Computed values

Formula & Space group & Case & Theory & Remark & Result & experiment \\
\hline
BaCoZnAl & R3m & - & DFT (PBEsol) & - & average DOS within approximately ±0.2 eV of the Fermi level 0.792 states/eV per atom; average band velocity magnitude at E$_{F}$ 3.202 10⁵ m/s & - \\
Cr-Pt-Pb compound CrPt$_{6}$Pb & P4/mmm & - & DFT (PBEsol) & - & average DOS within approximately ±0.2 eV of the Fermi level 1.110 states/eV per atom; spin polarization near E$_{F}$ 56.03 %; maximum spin magnetic moment on a single atom 2.658 μB; orbital moment m$_{orb}$ of the most strongly magnetic element 0.202 μB & - \\
CoPd3 & P4/nmm & - & HISS & - & average DOS within approximately ±0.2 eV of the Fermi level 0.580 states/eV per atom; spin polarization near E$_{F}$ -72.48 % & - \\
Ti2BiSb3 & Fmm2 & -0.5% biaxial strain in the (001) plane & hybrid DFT (HSE06) & - & average DOS within approximately ±0.2 eV of the Fermi level 0.206 states/eV per atom & - \\
Sr-Ag-Pb compound SrAg$_{2}$Pb$_{2}$ & P4/nmm & - & HSEsol & doubtful & average DOS within approximately ±0.2 eV of the Fermi level 0.465 states/eV per atom & - \\
lead mercury selenide PbHgSe$_{2}$ & Amm2 & - & r2SCAN+rVV10 & - & average DOS within approximately ±0.2 eV of the Fermi level 0.281 states/eV per atom; average band velocity magnitude at E$_{F}$ 4.253 10⁵ m/s & - \\
CaYPd$_{4}$Si$_{2}$P$_{2}$ & P4mm & uniaxial [110] strain of +2% & DFT (PBEsol) & - & average DOS within approximately ±0.2 eV of the Fermi level 0.410 states/eV per atom; energy relative to the unstrained structure 1.824 meV/atom; axial stress under uniaxial loading (tensile positive) 1.856 GPa & - \\
TaTi6 & I4/mmm & - & DFT (PBEsol) & - & average DOS within approximately ±0.2 eV of the Fermi level 1.982 states/eV per atom; shear modulus (VRH average) 25.95 GPa; Hill-averaged Young's modulus 72.65 GPa; stiffness matrix element C11 134.7 GPa; stiffness matrix element C12 112.5 GPa; stiffness matrix element C13 110.3 GPa & - \\
erbium silver telluride ErAgTe$_{2}$ & P$\bar{4}$2$_{1}$m & P = 4 GPa & DFT (PBEsol) & doubtful & average DOS within approximately ±0.2 eV of the Fermi level 1.617 states/eV per atom & - \\
hafnium cobalt palladium germanide Hf$_{2}$CoPd$_{3}$Ge$_{3}$ & Amm2 & with the lattice vectors of Ti$_{2}$CoPd$_{3}$Ge$_{3}$ & hybrid DFT (HSE06) & - & average DOS within approximately ±0.2 eV of the Fermi level 0.382 states/eV per atom; spin polarization near E$_{F}$ 2.27 %; maximum spin magnetic moment on a single atom 2.035 μB & - \\
titanium nickel gallium nitride Ti$_{4}$NiGaN$_{2}$ & P$\bar{6}$m2 & -1.5% uniaxial deformation along [1$\bar{1}$00], cell otherwise fixed & mTASK & - & average DOS within approximately ±0.2 eV of the Fermi level 0.579 states/eV per atom & - \\
Hg$_{3}$Sn$_{2}$S$_{2}$Te$_{3}$ & R3m & - & DFT (r2SCAN) & - & average DOS within approximately ±0.2 eV of the Fermi level 0.309 states/eV per atom & - \\
ordered CsRbHgP$_{0.5}$As$_{0.5}$ & Pm & - & DFT (PBEsol) & - & average DOS within approximately ±0.2 eV of the Fermi level 0.239 states/eV per atom & - \\
CoPtCu5 & R3m & - & HSEsol & - & average DOS within approximately ±0.2 eV of the Fermi level 0.281 states/eV per atom; spin polarization near E$_{F}$ -14.66 %; maximum spin magnetic moment on a single atom 2.178 μB & - \\
Au-Ag-Cu-In compound Au$_{2}$AgCu$_{2}$In & P$\bar{6}$m2 & - & MS2 & - & average DOS within approximately ±0.2 eV of the Fermi level 0.297 states/eV per atom & - \\
MnGeSe$_{4}$ & C2/m & - & MS0 & - & average DOS within approximately ±0.2 eV of the Fermi level 0.227 states/eV per atom; spin polarization near E$_{F}$ 10.28 %; maximum spin magnetic moment on a single atom 3.059 μB & - \\
Hg₂AlBi₅ & Cm & at the lattice parameters of Hg₂InBi₅ & DFT-LDA & doubtful: it relaxed to a cell whose proportions differ from the given one's by over 8% & average DOS within approximately ±0.2 eV of the Fermi level 0.469 states/eV per atom & - \\
RuCu3Al3 & R3m & +1% uniaxial strain along [11-20] & DFT (r2SCAN) & - & average DOS within approximately ±0.2 eV of the Fermi level 0.521 states/eV per atom; energy relative to the unstrained structure 0.271 meV/atom; axial stress under uniaxial loading (tensile positive) 0.827 GPa & - \\
ZrScCu & P4/nmm & on the lattice of ZrTiCu & MS-PBEl & - & average DOS within approximately ±0.2 eV of the Fermi level 1.114 states/eV per atom & - \\
Yb-Ni-In compound YbNiIn$_{5}$ & P4/mmm & - & DFT (r2SCAN) & - & average DOS within approximately ±0.2 eV of the Fermi level 0.344 states/eV per atom & - \\
Re-Ir-Co compound Re$_{6}$IrCo & P4/mmm & - & DFT-LDA & - & average DOS within approximately ±0.2 eV of the Fermi level 0.810 states/eV per atom & - \\
hafnium molybdenum nitride Hf$_{4}$MoN$_{4}$ & I4/m & - & r2SCAN+SOC & - & average DOS within approximately ±0.2 eV of the Fermi level 0.176 states/eV per atom & - \\
AuBiOS & Cmme & - & PBEsol+SOC & - & average DOS within approximately ±0.2 eV of the Fermi level 0.047 states/eV per atom & - \\
manganese cobalt germanide MnCo$_{2}$Ge & Fm$\bar{3}$m & -1.5% equibiaxial strain in (001) & hybrid DFT (HSE06) & - & average DOS within approximately ±0.2 eV of the Fermi level 0.390 states/eV per atom; spin polarization near E$_{F}$ -13.83 %; maximum spin magnetic moment on a single atom 3.602 μB; energy relative to the unstrained structure 4.474 meV/atom; mean in-plane stress σ$_{∥}$ (positive = tensile) -4.266 GPa & unstrained MnCo2Ge (Fm-3m): ordered moment = 3.25 μB (for Mn, XMCD) \\